First-principles data

| compound | symmetry | system | theory | computed direct gap Eg,dir [eV] | experimental value |
|---|---|---|---|---|---|
| K2SrC2O6 | R-3m, #166 | - | DFT-PBEsol | 3.935 | - |
| CdZnS2 | P-4m2 | on the lattice of CdZnSe2 | DFT-HSE06 | 2.317 | - |
| Ge2Sc2Te5 | P-3m1, #164 | +2% (0001) biaxial strain, out-of-plane dimension fixed | DFT-HSE06 | 1.123 | - |
| ordered Sn0.25Ge0.75Se | Pm, #6 | ε_[010] = -1.2%, uniaxial | DFT-HSE06 | 1.359 | - |
| Zn2SiGeP4 | Pc, #7 | - | HSE06@PBE | 2.102 | - |
| ordered Zr0.5Hf0.5O2 | P-4m2, #115 | +2% (001) biaxial strain, out-of-plane dimension fixed | DFT-PBE | 4.042 | - |
| ordered Hf0.5Ti0.5O2 | I-4m2, #119 | 20 GPa | DFT (LDA) | 2.623 | - |
| BaSrTi2O6 | Amm2, #38 | (010) in-plane biaxial strain of +1% | rev-vdW-DF2 | 2.349 | BaSrTi2O6 (alloy, Pm-3m): smallest direct gap 3.96 eV (film, optical transmittance) |
| As2Se3 | C2/m, #12 | - | DFT-HSE06 | 1.086 | As2Se3 (phase not stated): smallest direct gap 2.0 eV (single crystal, 300 K, optical absorption) |
| InGaAl2N4 | P-42m, #111 | uniaxially strained by +1.6% along [001], zero transverse strain | HSE06@PBE | 2.989 | - |
| ScOF | R-3m, #166 | - | DFT-PBEsol | 4.454 | - |
| Mg2TlAlBr8 | Cmmm, #65 | - | HSE06@PBE | 2.606 | - |
| HfZrSi2O8 | Pmmm | - | optB88-vdW | 1.963 | - |
| InGa2P3 | P3m1, #156 | -3.6% (11-20) biaxial strain, out-of-plane dimension fixed | HSE06@PBE | 1.765 | - |
| P2Te3 | Pnma, #62 | - | DFT-HSE06 | 0.690 | - |
| ordered AlSe0.5S0.5 | R3m, #160 | - | PBE+D3 | 2.321 | - |
| SrMn2O4 | C2/c, #15 | - | DFT-PBE | 1.789 | - |
| CuSbOS | R3m, #160 | 2 GPa | DFT-r2SCAN | 1.657 | - |
| MgCdSn2O4 | Pm, #6 | 4 GPa | r²SCAN+D3(BJ) | 1.274 | - |
| WZ InP | - | ε_[0001] = +3.6%, uniaxial | GW (G₀W₀@LDA) | 0.960 | InP (P63mc): band gap 1.42 eV (nanostructure, 300 K, photoluminescence) |
| Janus SnSSe | P3m1 | +3.6% uniaxial strain along [11-20], other dimensions held | GW (G₀W₀@PBE) | 1.425 | - |
| wurtzite SnC | - | (0001) in-plane biaxial strain of +1.5% | PW91 | 0.687 | - |
| PbSi3C4 | P3m1, #156 | - | GW (G₀W₀@PBE) | 2.044 | - |
| La2YAl3O9 | P-3m1, #164 | uniaxially strained by +1.6% along [11-20], zero transverse strain | PBE0@PBE | 5.883 | - |
| SnGeSb4Te8 | - | 2D form, biaxial strain ε∥ = +4% | DFT-PBEsol | 0.621 | - |
| CsKTe | F-43m, #216 | using the CsKSe cell parameters | r²SCAN+D4 | 3.001 | - |
| Sn5ZnO6 | P4mm | - | optB88-vdW | 1.341 | - |
| tausonite (SrTiO3) | - | (001) in-plane biaxial strain of +1% | DFT-PBEsol | 2.167 | unstrained SrTiO3 (cubic perovskite, Pm-3m): smallest direct gap 3.75 eV |
| ordered Ga0.5Al0.5N | P3m1, #156 | (11-20) in-plane biaxial strain of -1.5% | HSE06@PBE | 4.124 | - |
| PbSnO2 | - | 2D form, uniaxial strain εxx = +1.5%, x ∥ shortest lattice vector | DFT-HSE06 | 3.433 | - |
| wurtzite InSb | P63mc | - | r²SCANh | 0.603 | InSb (zincblende, F-43m): band gap 0.17 eV (300 K) |
| hexagonal InGaO3 | - | - | rev-vdW-DF2 | 1.731 | InGaO3 (β-Ga2O3 type, C2/m): band gap 3.3 eV (approximate) |